Computed values

Within HSE06 hybrid DFT, Ba2CaRhO6 (Fm-3m) is found to have a calculated band gap of 1.1 eV.
Zr₅Ru₄Pt (#123) was studied in r2SCAN meta-GGA, where its calculated band gap equals 0.0 eV.
K2CePaSe4 (P2/m) was studied in HSE06 hybrid DFT, where its calculated band gap equals 0.0 eV.
TbTmH₂Br₄ (#187) was studied in r2SCAN+rVV10 (remark: 4f levels left out), where its calculated band gap equals 4.0 eV.
When BiCrO3 (monoclinic distorted perovskite, C2/c) is measured, the band gap is 1.4 eV (powder, soft X-ray emission and absorption). Within HSE06 hybrid DFT, BiCrO₃ (#14) is found to have a calculated band gap of 2.9 eV.
Within HSE06 hybrid DFT, Na₂CdO₂ (#14) is found to have a calculated band gap of 2.3 eV.
Within r2SCAN+rVV10, KAgAuBr₆ (#1) is found to have a calculated band gap of 0.3 eV.
Within HSE06 hybrid DFT, HfGeO4 (I41/amd) is found to have a calculated band gap of 6.3 eV.
Within HSE06 hybrid DFT, K₄Ni₃F₁₀ (#139) is found to have a calculated band gap of 6.2 eV.
Within HSE06 hybrid DFT, LiPb2YSe4 (P2/m) is found to have a calculated band gap of 1.5 eV.
Sr₂Pd₄SbAs₃ (#115) was studied in r2SCAN meta-GGA, where its calculated band gap equals 0.0 eV.
CuAuSe₂S₂ (#11) was studied in HSE06 hybrid DFT, where its calculated band gap equals 0.9 eV.
Within r2SCAN+U, K₂CoSnO₄ (#82) is found to have a calculated band gap of 1.7 eV.
Within HSE06 hybrid DFT, K₄H₃Br (#164) is found to have a calculated band gap of 4.3 eV.
RbNaBeCl₄ (#11) was studied in r2SCAN+rVV10, where its calculated band gap equals 6.1 eV.
Ti(PO4)F (C2/c) was studied in HSE06 hybrid DFT, where its calculated band gap equals 4.3 eV.
MgSb₂H₂F₁₄ (#62) was studied in HSE06 hybrid DFT, where its calculated band gap equals 7.3 eV.
Within HSE06 hybrid DFT, Ca₃Hf₃MoN₈ (#166) is found to have a calculated band gap of 1.1 eV.
Cs₂KF₃ (#71) was studied in HSE06 hybrid DFT, where its calculated band gap equals 7.4 eV.
Within HSE06 hybrid DFT, Na₃Cr₂NpSe₆ (#12) is found to have a calculated band gap of 1.2 eV.
Zn3Ni4Sb2O12 (C2/c) was studied in HSE06 hybrid DFT, where its calculated band gap equals 2.1 eV.
Within HSE06 hybrid DFT, C₁₀H₁₈O₅ (#5) is found to have a calculated band gap of 6.7 eV.
Within HSE06 hybrid DFT, TlSrTaS₄ (#11) is found to have a calculated band gap of 3.4 eV.
Within HSE06 hybrid DFT, BaY₂O₄ (#227) is found to have a calculated band gap of 4.8 eV.
Within HSE06 hybrid DFT, Li₂Pb₃HfS₆ (#12) is found to have a calculated band gap of 1.9 eV.
Ba₄SbS₂ (#63) was studied in HSE06 hybrid DFT, where its calculated band gap equals 0.1 eV.
SrNpTaO₆ (#163) was studied in r2SCAN meta-GGA, where its calculated band gap equals 0.9 eV.
Within HSE06 hybrid DFT, Ca₂CoTeO₆ (#14) is found to have a calculated band gap of 3.6 eV.
LaCeF₆ (#38) was studied in HSE06 hybrid DFT, where its calculated band gap equals 4.8 eV.
InVBr3 (Pnma) was studied in HSE06 hybrid DFT, where its calculated band gap equals 2.1 eV.
Experimentally, HgTe (F-43m) has a band gap of 0.0 eV (zincblende, 298 K, zero-gap, direct). HgTe (#216) was studied in HSE06 hybrid DFT, where its calculated band gap equals 0.0 eV.
AuGeTeO₆ (#15) was studied in HSE06 hybrid DFT, where its calculated band gap equals 2.0 eV.